DFT results

Formula	Space group	Case	Method	Remark	Net magnetic moment [μB/atom]	measured
BaCaVO4	#107	-	DFT (PBEsol)	-	0.12	-
FeC2N2S2	#12	-	rev-vdW-DF2	-	0.57	-
MnPtNi6	#123	-	DFT (PBEsol)	-	0.81	-
MnS2	#58	biaxial ε_∥ = +4.5%, (001) plane	r2SCAN meta-GGA	-	0.00	-
FeB-type MnB	#62	uniaxial strain ∥ [100]: +2%	PW91	-	0.94	unstrained MnB (Pnma): saturation moment per atom = 0.96 μB
VTaSe4	#187	-	DFT (PBE)	-	0.16	-
CuFeSe2	#156	-	DFT (PBE)	-	0.93	-
PrRu3C2	P6/mmm	-	LAK	-	0.32	-
AlCrO3	#161	-	HSE06 hybrid DFT	-	0.60	-
TiVO4	P21/c	-1.6% uniaxial strain along [100]	DFT (PBE)	-	0.17	-
Li2NiAlO4	#12	biaxial ε_∥ = +0.75%, (001) plane	DFT (PBE)	-	0.12	-
PdPtNi6	#25	AFM, alternating (100) planes	r2SCAN meta-GGA	-	0.11	-
BaLuMn2O5	#129	-	r2SCAN meta-GGA	-	0.00	-
Ru2FePb	#225	-	DFT-LDA	-	1.02	-
NbMn2Al	#225	with the lattice vectors of VMn2Al	r2SCAN meta-GGA	-	0.50	-
RbSrCrO3	#64	-	r2SCAN meta-GGA	-	0.00	-
EuFeC4	#55	-	PBE+U	-	0.81	-
CuZn6O7	#44	-	DFT-LDA	-	0.00	-
cubic double perovskite Sr2CrMoO6	-	-	DFT-LDA	-	0.20	-
Co6Pd	#164	biaxial ε_∥ = -1.5%, (0001) plane	DFT (PBEsol)	doubtful	1.41	-
RbFeTe2	#15	biaxial ε_∥ = +1.5%, (100) plane	WC	-	0.00	-
Cu2MnZrF8	#82	-	PBE+U	-	0.42	-
YCo2NiSn2	#189	-	DFT (PBE)	-	0.16	-
CaCu5-type YCo5	-	biaxial ε_∥ = +1.5%, (0001) plane	DFT (PBEsol)	-	1.20	unstrained YCo5 (CaCu5 type hexagonal, P6/mmm): saturation moment per atom = 1.402 μB (single crystal, 4 K, SQUID magnetometry)